First-principles data

With PBEsol, we obtain for RbLiO [P4/nmm, tetragonal] (remark: doubtful) a static dielectric constant of 10.

With PBEsol, we obtain for InScAl2N4 [R-3m, rhombohedral] a static dielectric constant of 29.

Calculations on CaAl2Se4 [I-4] with PBEsol yield a static dielectric constant of 11.

Calculations on NaCl-type magnesium selenide ([110]–[001] shear strain: +3.6%) with PBEsol yield a static dielectric constant of 18.

With PBE+D3(BJ), we obtain for B2NP [Amm2, orthorhombic] (remark: doubtful) a static dielectric constant of 10.

Calculations on half-Heusler HfNiSi with PBEsol (remark: doubtful) yield a static dielectric constant of 24.

As measured, CuAlO2 (R-3m) at ambient pressure has a static permittivity of 5.5 (single crystal, along c, polarized infrared reflectance). Calculations on delafossite copper aluminum dioxide [R-3m, rhombohedral] (under 8 GPa) with PBEsol yield a static dielectric constant of 10.

Calculations on MgHgS2 [P-4m2, tetragonal] with PBEsol (remark: doubtful) yield a static dielectric constant of 12.